DFT (r2SCAN) run on intermetallic Sc8NiIn23 (P4/mmm, #123) finished: volume per atom = 22 Å³/atom
r2SCAN+rVV10 run on monocalcium aluminate (CaAl2O4) (P21/c, #14) finished: volume per atom = 12 Å³/atom [observed: volume = 12.73 Å³/atom (diffraction)]
DFT (r2SCAN) run on zirconium tin oxide (ZrSnO4) (Cmmm, #65) finished: volume per atom = 13 Å³/atom
DFT (r2SCAN) run on Tl2Pd3SeS (R3m, #160) finished: volume per atom = 21 Å³/atom
r2SCAN+rVV10 run on Fe2(C2H10N2)(SO4)2F2·2H2O (P-1, #2) finished: volume per atom = 9 Å³/atom
DFT (r2SCAN) run on copper platinum oxide (CuPtO2) (Pmna, #53) finished: volume per atom = 12 Å³/atom
DFT (r2SCAN) run on neodymium rhodium antimonide (NdRh6Sb4) (P-6m2, #187) finished: volume per atom = 18 Å³/atom
DFT (r2SCAN) run on strontium lutetium oxide (Sr3Lu4O9) (R3, #146) finished: volume per atom = 15 Å³/atom